formula	symmetry	system	expt.	method	remark	bulk modulus [GPa]
La3ScP4	Pm-3m	-	-	PBEsol	-	80
cubic Ca3GeAs	Pm-3m	-	-	PBE	-	32
trigonal GaBPSb	P3m1	-	-	PET-OMAD-S (machine-learned potential)	-	87
elemental ruthenium	-	under 3 GPa pressure	Ru (hexagonal, P63/mmc) at ambient pressure: bulk modulus 321 GPa	PBEsol	-	365
WTiC	R3m	-	-	SevenNet-l3i5 (machine-learned potential)	doubtful: the cell is unstable against strain in DFT	215
rhombohedral VTiC	R3m	-	-	PET-MAD-S 1.6 (machine-learned potential)	-	165
tetragonal RuNiGe2	P4/mmm	-	-	PBEsol	-	193
orthorhombic ordered Sn0.5Si0.5O2	Cmmm	-	-	PBEsol	-	242
cubic ordered Nb0.5Ta0.5Mo	Fm-3m	-	-	PBEsol	-	241
tetragonal TaIrCu2	P4/mmm	-	-	PBEsol	-	226
Sn3SiO8	Immm	-	-	rigid-ion Morse (force field)	-	226
half-Heusler TiNiGe	-	-	-	rSCAN	-	162
AlIn3Sb4	P-43m	-	-	PBEsol	-	44
cubic Cs2AgAsBr6	Fm-3m	-	-	PBEsol	-	30
tetragonal YGaN2	P-4m2	-	-	PW91	-	122
hcp Pb	P63/mmc	-	bulk modulus 46.63 GPa (hcp, high-pressure phase, extrapolated to zero pressure, diamond anvil XRD)	PBEsol	-	46
germanium	-	-	bulk modulus 77.8 GPa	PBEsol	-	68
rhombohedral magnesium germanium nitride	R3m	-	-	PBEsol	-	138
trigonal CaMg2As2	P-3m1	-	-	PBEsol	-	53
hexagonal chromium disilicide	-	-	bulk modulus 172 GPa (single crystal)	PBEsol	-	211
SnGe	F-43m	-0.8% biaxial strain in the (001) plane	-	PBEsol	-	55
cubic lanthanum monoselenide	Fm-3m	fixed LaSb cell	-	MACE-MPA-0 (machine-learned potential)	-	25
tetragonal TiRu2Cu	P4/mmm	-	-	PET-OMat-S (machine-learned potential)	-	205
trigonal InAl2N3	P3m1	-	-	PBEsol	-	174
BaMg2Sb2	C2/m	-	-	PET-OMAD-S (machine-learned potential)	-	37
tetragonal In2AlAs3	I-4m2	-	-	PBEsol	-	61
cubic AgRh3	Pm-3m	-	-	PBE	-	197
cubic TiWMoNi	F-43m	-	-	MACE-MPA-0 (machine-learned potential)	-	215
cubic barium difluoride	-	under 12 GPa pressure	BaF2 (Fm-3m) at ambient pressure: bulk modulus 58.1 GPa (adiabatic)	PBEsol	-	116
CuAu-ordered Ga0.5Al0.5N	-	+1.6% equibiaxial strain in (001)	-	PBEsol	-	184
rock-salt lead monosulfide	-	-	bulk modulus 52.9 GPa	PBEsol	-	60
rock-salt lead monoselenide	-	-	bulk modulus 47.9 GPa (rock salt, 298 K, high-pressure neutron powder diffraction)	PBEsol	-	54